formula & space group & case & theory & remark & result & observed \\
\hline
BaPt₂As & I4̄2d, #122 & uniaxially strained by -3% along [110] & OFR2 & doubtful & N(E) within ~0.2 eV of E_F 0.291 states/eV per atom & - \\
Ru2NiAl3 & P-3m1 & at 5 GPa & HSE06 & - & N(E) within ~0.2 eV of E_F 0.177 states/eV per atom & - \\
TiTa2N & P4/nmm & on the lattice of TiV2N & HISS & - & N(E) within ~0.2 eV of E_F 0.360 states/eV per atom & - \\
Ga3SeP2 & Immm & - & PBEsol & - & N(E) within ~0.2 eV of E_F 0.301 states/eV per atom; modulus of rigidity (Hill average) 51.67 GPa; E_Hill 130.4 GPa; Voigt-Reuss-Hill Poisson ratio ν_VRH 0.262; aggregate compressional wave velocity V_P 5.373 km s⁻¹; aggregate shear-wave velocity V_S 3.050 km s⁻¹ & - \\
FeC₂N₂S₂ & C2/m, #12 & uniaxially strained by -0.75% along [100] & LDA & not the ground state & N(E) within ~0.2 eV of E_F 0.630 states/eV per atom; spin polarization near the Fermi level -72.35 %; largest atomic spin magnetic moment 3.329 μB & unstrained FeC2N2S2 (C2/m): ordered moment = 4.95 μB (for Fe, 10 K, neutron powder diffraction) \\
VAg₂ & P6/mmm, #191 & - & PBEsol & not the ground state; doubtful & N(E) within ~0.2 eV of E_F 0.619 states/eV per atom; average electron speed at the Fermi level 2.822 10⁵ m/s; modulus of rigidity (Hill average) 52.49 GPa; E_Hill 141.1 GPa; elastic stiffness c11 250.2 GPa; elastic stiffness c12 132.2 GPa & - \\
IrAl5 & Pmmm & - & mBEEF & - & N(E) within ~0.2 eV of E_F 0.354 states/eV per atom & - \\
LiMgCuSn & F4̄3m, #216 & at the lattice parameters of LiMgPtSn & LDA & - & N(E) within ~0.2 eV of E_F 0.171 states/eV per atom; average electron speed at the Fermi level 8.345 10⁵ m/s & - \\
Ta₂W₂Nb & I4mm, #107 & - & optB88-vdW & - & N(E) within ~0.2 eV of E_F 0.842 states/eV per atom & - \\
VTi₃C₄ & I4/mmm, #139 & - & PBEsol & - & N(E) within ~0.2 eV of E_F 0.315 states/eV per atom; modulus of rigidity (Hill average) 203.6 GPa; E_Hill 492.6 GPa; elastic stiffness c11 591.4 GPa; elastic stiffness c12 126.9 GPa; elastic stiffness c13 128.4 GPa & - \\
LaRu2Si2N & I4/mmm & +1.5% uniaxial strain along [110] & optB88-vdW & - & N(E) within ~0.2 eV of E_F 0.246 states/eV per atom; E(ε) − E(0) 1.856 meV per atom; uniaxial stress (tension positive) 2.599 GPa & - \\
AuCd4 & I4/mmm & - & r2SCAN & - & N(E) within ~0.2 eV of E_F 0.282 states/eV per atom & - \\